{"compound": "cubic zirconia", "system": "at 7.5 GPa", "method": "DFT (PBE)", "lowest optical phonon at the zone centre (negative if imaginary) [cm⁻¹]": 253.7, "mean electronic relative permittivity": 5.777, "long-wavelength refractive index (mean over directions)": 2.404, "birefringence (extraordinary less ordinary index)": 0.000, "experimental value": "ZrO2 (cubic, Fm-3m) at ambient pressure: electronic permittivity = 4.8, refractive index = 2.17; ZrO2 (phase not stated) at ambient pressure: size of the birefringence = 0.07"}
{"compound": "W2MoReSe8", "space_group": "#156", "system": "+2% uniaxial strain parallel to [1-100]", "method": "PBE+D3(BJ)", "volume [Å³ per atom]": 20}
{"compound": "ilmenite-type lithium tantalate", "space_group": "#148", "method": "DFT (PBE)", "lattice constant a [Å]": 5.246, "lattice constant c [Å]": 14.45, "density [g/cm³]": 6.824, "mean distance to the nearest neighbour [Å]": 1.965, "shortest distance from Li to its first shell of neighbours [Å]": 2.162, "longest distance from Li to its first shell of neighbours [Å]": 2.309, "experimental value": "LiTaO3 (trigonal, R3c): density = 7.45 g/cm³ (single crystal, 298 K)"}
{"compound": "ordered Ga0.25In0.75N", "space_group": "#8", "method": "DFT (PBE)", "volume [Å³ per atom]": 15}
{"compound": "Hg4SbB3O10", "space_group": "#8", "method": "DFT (PBE)", "calculated smallest direct gap [eV]": 1.538}
{"compound": "CoCu5Sn6", "space_group": "P-3m1", "system": "-1% uniaxial strain along [1-100]", "method": "r2SCAN+rVV10", "density of states within about 0.4 eV of the Fermi level [states/eV per atom]": 0.419}
{"compound": "ordered Ge0.25Si0.75O2", "space_group": "#5", "method": "DFT (PBE)", "shear modulus (Hill average) [GPa]": 33.92, "Young's modulus (Hill average) [GPa]": 61.34, "Poisson's ratio (Hill average)": -0.096, "longitudinal speed of sound in a polycrystal [km/s]": 4.924, "transverse speed of sound in a polycrystal [km/s]": 3.631}
{"compound": "GaAl5P3As3", "space_group": "#156", "system": "(0001) plane strained biaxially by -2%", "method": "GFN1-xTB (tight binding)", "energy relative to the unstrained cell [meV/atom]": 8.238, "mean in-plane stress, positive in tension [GPa]": -3.138}
{"compound": "zinc-blende InP", "space_group": "F-43m", "system": "-1.5% uniaxial strain along [110], other dimensions held", "method": "r2SCAN+D3(BJ)", "energy relative to the unstrained cell [meV/atom]": 2.387, "uniaxial stress, positive in tension [GPa]": -1.938}
{"compound": "3R graphite (carbon)", "system": "initial symmetry C2/m", "method": "DFT-LDA", "shear modulus (Hill average) [GPa]": 117.0, "Young's modulus (Hill average) [GPa]": 281.8, "energy relative to the P63/mmc structure [meV/atom]": 0.16, "Poisson's ratio (Hill average)": 0.204, "experimental value": "C (diamond, Fd-3m): shear modulus = 535 GPa (isotropic average), Young's modulus = 1000 GPa, Poisson's ratio = 0.07 (CVD)"}
{"compound": "CaF2 (calcium fluoride)", "space_group": "#225", "system": "(001) plane strained biaxially by +1%", "method": "SevenNet-0+D3(BJ) (machine-learned potential)", "lowest optical phonon at the zone centre (negative if imaginary) [cm⁻¹]": 204.9}
{"compound": "Si6Ge5Sn", "space_group": "#156", "system": "+2% uniaxial strain parallel to [0001]", "method": "DFT (PBEsol)", "density of states within about 0.4 eV of the Fermi level [states/eV per atom]": 0.090, "energy relative to the unstrained cell [meV/atom]": 3.959, "uniaxial stress, positive in tension [GPa]": 2.741}
{"compound": "ordered W0.5Mo0.5O3", "space_group": "#11", "system": "(001) plane strained biaxially by -1%", "method": "rev-vdW-DF2", "volume [Å³ per atom]": 13}
{"compound": "Pb2ScNbO6 (lead scandium niobate)", "space_group": "#38", "system": "+1% uniaxial strain parallel to [100]", "method": "DFT (PBEsol)", "calculated band gap [eV]": 2.7, "experimental value": "unstrained Pb2ScNbO6 (alloy, Pm-3m): band gap = 3.2 eV (optical absorption edge)"}
{"compound": "CeAl4", "space_group": "I4/mmm", "method": "PET-OMat-S (machine-learned potential)", "remark": "without LO-TO splitting", "top optical phonon [cm⁻¹]": 388}
{"compound": "cubic perovskite lead titanate", "method": "PBE0", "calculated band gap [eV]": 3.4}